Computed values

DFT (r2SCAN) predicts that a (0001) slab of Al4CdP4Se (space group R3m) (remark: may be polar) has a surface energy of 1.01 J/m2.
DFT (r2SCAN) predicts that Mg2Ge2SbP3 (space group C2) has a net moment of 0.00 μB/atom.
DFT (r2SCAN) gives MgTi4O8 (space group F-43m) a mean absorption of a small sphere in water from 700 to 1350 nm of 19.4 μm² per μm³ and a mean absorption of a small sphere in water from 400 to 700 nm of 1.1 μm² per μm³.
QSGW with the vertex predicts that InSb3S6 (space group P21/m) has a band gap by QSGW with the vertex of 1.37 eV and a least direct gap by QSGW with the vertex of 1.37 eV.
hybrid DFT (HSE06) predicts that Ga2Mn3O8 (space group C2/m) has a highest vibration at Γ, without the longitudinal shift, in HSE06 of 782 cm⁻¹, a strength of the strongest infrared line in HSE06 of 2595 km/mol per formula unit, a strength per volume of all the infrared lines in HSE06 of 75.32 km/mol per Å³, a share of the strongest infrared line in the strength of all, in HSE06 of 24 % and a frequency of the strongest infrared line in HSE06 of 510 cm⁻¹.
hybrid DFT (HSE06) predicts that Y13Gd3O24 (space group P1) has a calculated least direct gap of 5.54 eV and a calculated band gap with spin-orbit coupling of 5.50 eV.
DFT (r2SCAN) predicts that a (102) slab of Zn2Pd2Sr (space group I4/mmm) has a work function of 3.27 eV.
r2SCAN+rVV10 gives half-Heusler SnNiTi (space group F-43m) a lattice thermal conductivity along a at 300 K by the Boltzmann equation in r2SCAN of 18.59 W/(m K), a lattice thermal conductivity along b at 300 K by the Boltzmann equation in r2SCAN of 18.59 W/(m K), a lattice thermal conductivity along c at 300 K by the Boltzmann equation in r2SCAN of 18.59 W/(m K), a free path beyond which half of the heat is carried at 300 K by the Boltzmann equation in r2SCAN of 106.6 nm, a mean lattice thermal conductivity with one isotope of each element at 300 K by the Boltzmann equation in r2SCAN of 19.68 W/(m K) and a share of the heat-carrying phonons' scattering that is by four-phonon collisions in r2SCAN with dispersion forces at 300 K of 3.2 %. Measurements on it find a thermal conductivity of 9 W/(m K) (half-Heusler, polycrystal, 298 K, approximate, total) and a thermal conductivity of 9.3 W/(m K) (300 K).
AMSET without the carriers' screening of phonons (r2SCAN's bands fitted to HSE06's, with spin-orbit coupling) predicts that InCdSbTe (space group R3m) has a mobility of holes at 600 K by AMSET of 93 cm²/(V s), a peak power factor with holes at 600 K by AMSET of 16.2 μW/(cm K²), a Seebeck coefficient with 10¹⁹ holes per cm³ at 600 K by AMSET of 294 μV/K, a peak figure of merit with holes at 600 K for an assumed lattice of 0.56, a mobility of holes at 600 K by AMSET along the second-best axis of 121 cm²/(V s) and a rate at which polar phonons scatter holes in the pure crystal at 600 K of 49.5 per ps.
DFT (r2SCAN) predicts that Zn9AgMn2 (space group P4/mmm) has a net moment of 0.00 μB/atom.
phonons alone in r2SCAN, at 300 K gives rock-salt LaO a mean free path of electrons at 300 K in r2SCAN, with any correction for spin-orbit coupling of 2.9 nm and a phonon-limited resistivity at 300 K of 32.23 μΩ cm. Measurements on it find a resistivity of 270 μΩ cm (NaCl type, 300 K).
r2SCAN+U, with independent particles predicts that Cu5Mn7O16 (space group C2/m) (gap: HSE06, wavelength: 193, period: 100, width: 30, height: 150) has a film's refractive index n at 193 nm of 1.75 and a film's extinction coefficient k at 193 nm of 0.97.